[HSE06 hybrid DFT] rocksalt CsH: theoretical E_gap = 3.27 eV [measured: band gap 4.4 eV (at zero pressure)]
[DFT (PBEsol)] Yb2CdS4 (Fd-3m): unit cell dimension a = 11.015 Å [measured: a = 11.056 Å (X-ray powder diffraction)]
[vdW-DF3-opt2] xenotime HoPO₄: unit cell dimension a = 6.866 Å, cell length c = 6.018 Å [measured: a = 6.877, c = 6.018 Å (xenotime, single crystal, single-crystal X-ray diffraction)]
[DFT (PBEsol)] hcp Hf (P63/mmc): longitudinal acoustic velocity (vL) = 3.71 km/s, S-wave velocity VS = 2.03 km/s, T_Debye = 242 K [measured: longitudinal speed of sound 3671 m/s, transverse speed of sound 2000 m/s, or 2 km/s (hcp), Debye temperature 260 K (calorimetric)]
[DFT (PBEsol)] SbTeI (C2/m): heat of formation = -0.22 eV/atom [measured: formation enthalpy -55.9 kJ/mol (at 298 K, by electromotive force measurements)]
[r2SCAN+rVV10] SiI₄ (Pa3̄): unit cell dimension a = 11.850 Å [measured: a = 12.01 Å (cubic)]
[rev-vdW-DF2] B2 TmCd: C33 = 84.7 GPa, C44 = 47.6 GPa, C66 = 47.6 GPa
[r2SCAN+rVV10] CsCdInTe₃ (C2/c): heat of formation = -0.79 eV/atom
[BLYP] gahnite (ZnAl₂O₄) (remark: of the electrons alone, at long wavelengths): refractive index = 1.85, birefringence = 0.000 [measured: refractive index 1.8 (gahnite, at 589 nm)]
[revPBE] CeRh₃ (Pm3̄m): heat of formation = -0.62 eV/atom
[HSEsol] Ca3Al2Si3O12 (Ia-3d): C33 = 334 GPa, C44 = 106 GPa, C66 = 106 GPa [measured: C44 104.6 GPa (grossular, garnet, single crystal, 298 K, 99 mol% grossular)]
[r2SCANh] zircon-type ScPO4 (I41/amd) (remark: the highest polar mode's): TO(Γ) frequency = 1091 1/cm
[r2SCAN0] ScF₃ (Pm3̄m): volume per atom = 16.2 Å³ per atom [measured: volume 16.15 Å³/atom (300 K, diffraction)]
[MS2] CuInTe₂ (I4̄2d): heat of formation = -0.21 eV/atom [measured: formation enthalpy -107.1 kJ/mol]
[rVV10] orthorhombic BaBr₂: volume per atom = 34.3 Å³ per atom [measured: volume 33.90 Å³/atom (diffraction)]
[revPBE+D3] spinel CdCr₂O₄: static dielectric constant ε0 = 11.8
[optB88-vdW] orthorhombic SnSe (Pnma): bulk modulus = 28 GPa [measured: bulk modulus 31.1 GPa (alpha-SnSe, GeS type, orthorhombic Pnma, synchrotron powder XRD in DAC)]
[DFT (PBEsol)] Mn₂SiO₄ (Pnma): volume per atom = 11.3 Å³ per atom [measured: volume 11.62 Å³/atom (diffraction)]
[B3LYP] AuI (P4₂/ncm) (remark: it relaxed far from the starting structure): theoretical Eg (direct) = 4.37 eV
[AM05] NaClO3 (P213): volume per atom = 15.0 Å³ per atom [measured: volume 14.24 Å³/atom (diffraction)]
[HSE06+D3] NiCO₃ (R3̄c) (remark: D3 may have made this false): volume per atom = 8.9 Å³ per atom [measured: volume 9.05 Å³/atom (diffraction)]
[HSE06 hybrid DFT] NaBH₄ (P4₂/nmc): shear modulus (isotropic average) = 10.3 GPa, isotropic Young's modulus = 26.4 GPa, orientation-averaged Poisson's ratio = 0.281
[r2SCAN+rVV10] Sc3CrO6 (R-3): E_coh = 6.91 eV/atom
[revPBE+D3] B₂S₃-I: volume per atom = 18.3 Å³ per atom [measured: volume 20.04 Å³/atom (diffraction)]